Benchmark for alpha-CrO(OH) (R3m)

Volume. Calculations give 8.55 Å³/atom with r2SCAN+rVV10, 8.59 Å³/atom with r2SCAN+U+rVV10, 8.47 Å³/atom with HSE06+D3, 8.65 Å³/atom with r2SCAN, 9.02 Å³/atom with PBE+U, 8.69 Å³/atom with r2SCAN+U and 8.8 Å³/atom with PBE. In the lab it is 8.56 Å³/atom (300 K, diffraction) and 8.67 Å³/atom (diffraction).